When C₇H₆N₂ in P2₁, #4 (at 1.5 GPa) is calculated with SCAN+rVV10 (remark: doubtful), the hole effective mass mh* harmonically averaged over directions is 4.892 m_e.

We ran DFT (PBEsol) on F6 Hf1 Li1 Na1 in P312, #149 (remark: doubtful) and found that its hole effective mass mh* harmonically averaged over directions is 2.473 m_e.

We ran DFT (PBEsol) on YSc2In2N5 in R3m and found that its hole effective mass mh* harmonically averaged over directions is 0.407 m_e.

When P1 Se1 Sn1 in Pnna, #52 ((001) biaxial strain, ε = -2%) is calculated with rev-vdW-DF2 (remark: doubtful), the hole effective mass mh* harmonically averaged over directions is 0.509 m_e.

We ran vdW-DF-cx on N2 O2 Pt1 in R-3m, #166 and found that its hole effective mass mh* harmonically averaged over directions is 3.374 m_e.

We ran DFT (LDA) on I3 Tl1 Zn1 in C2/m, #12 and found that its hole effective mass mh* harmonically averaged over directions is 0.570 m_e and its optical transition energy (median) is 4.963 eV.

We ran GFN1-xTB (tight binding) on S3 Zr1 in P2₁/m, #11 (-2.25% [001] uniaxial strain) (remark: doubtful: it relaxed to a cell whose proportions differ from the given one's by over 8%) and found that its hole effective mass mh* harmonically averaged over directions is 1.415 m_e, its strain energy Es is 1.679 meV atom⁻¹ and its uniaxial stress (+ tensile, − compressive) is -1.272 GPa. Measurements on unstrained S3 Zr1 (P21/m) find a hole mass of 0.87 m_e (along b, nano-ARPES).

We ran DFT (LDA) on Ba2 Cd1 Sb2 in Cmc2₁, #36 and found that its hole effective mass mh* harmonically averaged over directions is 0.210 m_e.

We ran PBEsol+D3(BJ) on SeS in P1 (+3% biaxial strain in the (001) plane) (remark: doubtful) and found that its hole effective mass mh* harmonically averaged over directions is 0.930 m_e.

We ran DFT (LDA) on beta-cristobalite SiO₂ in I-42d, #122 ((100) biaxial strain, ε = -1.2%) and found that its hole effective mass mh* harmonically averaged over directions is 4.956 m_e, its strain energy Es is 1.248 meV atom⁻¹ and its average in-plane stress (σxx + σyy)/2 (tensile > 0) is -1.350 GPa.

When Cl2 O1 Zn2 in Fddd, #70 (+1% [001] uniaxial strain) is calculated with DFT (r2SCAN) (remark: doubtful), the hole effective mass mh* harmonically averaged over directions is 1.276 m_e.

We ran DFT (r2SCAN) on Ta2O5 in Pbam (+2% uniaxial strain along [100]) (remark: doubtful) and found that its hole effective mass mh* harmonically averaged over directions is 5.026 m_e.

We ran DFT (PBEsol) on ordered Mg₀.₅Zn₀.₅O in I-42d, #122 ((001) biaxial strain, ε = +0.75%) and found that its hole effective mass mh* harmonically averaged over directions is 0.926 m_e, its strain energy Es is 0.370 meV atom⁻¹ and its average in-plane stress (σxx + σyy)/2 (tensile > 0) is 0.704 GPa.

We ran DFT (LDA) on Ga1 In2 N6 Sc3 in Pm, #6 and found that its hole effective mass mh* harmonically averaged over directions is 0.490 m_e.

When Ag5 F8 In1 in C2/m, #12 is calculated with DFT (PBEsol) (remark: doubtful: the gap is so narrow that the bands may be inverted), the hole effective mass mh* harmonically averaged over directions is 5.195 m_e.

When F1 Ge1 Sr1 in R-3m, #166 (shear strain of +2.25% between the [1-100] and [11-20] directions) is calculated with PBEsol+D3, the hole effective mass mh* harmonically averaged over directions is 0.950 m_e, the strain energy Es is 1.155 meV atom⁻¹ and the shear stress is 0.799 GPa.